First-principles data

1. MgZnSe2 (Cm): DFT (PBEsol) cell volume per atom 24.2 Å^3/atom
2. SrCa₂Cd (#99): BLYP cell volume per atom 38.0 Å^3/atom
3. CaPd₃Au₂ (#191): MS-B86bl cell volume per atom 18.8 Å^3/atom
4. SrMg4Sc (F-43m): BEEF-vdW cell volume per atom 27.1 Å^3/atom
5. Al₇PSb₆ (#119): r2SCAN meta-GGA cell volume per atom 28.0 Å^3/atom
6. Pd₂AuZn₆ (#189): DFT (PBEsol) cell volume per atom 14.5 Å^3/atom
7. Ta3AlB8 (P6/mmm): DFT (PBEsol) cell volume per atom 9.0 Å^3/atom
8. Ca2Cu3Si (R-3m): DFT-LDA cell volume per atom 16.0 Å^3/atom
9. GaB₂P₃ (#156): rMS-RPBEl cell volume per atom 14.4 Å^3/atom
10. Al4CO4 (Cmc21): DFT-LDA cell volume per atom 12.1 Å^3/atom; vs experiment: volume 12.46 Å³/atom (diffraction)
11. TaNb5Si4 (P4/m): r2SCAN meta-GGA cell volume per atom 15.8 Å^3/atom
12. SrCdSi (#194): DFT (PBEsol) cell volume per atom 25.5 Å^3/atom